vdW-DF-C09 predicts that ordered Mg0.5Zn0.5O in P3m1, No. 156 has a computed minimum direct band gap of 1.701 eV. Measurements on Mg0.5Zn0.5O (alloy, P63mc) find a band gap of 4.5 eV (film).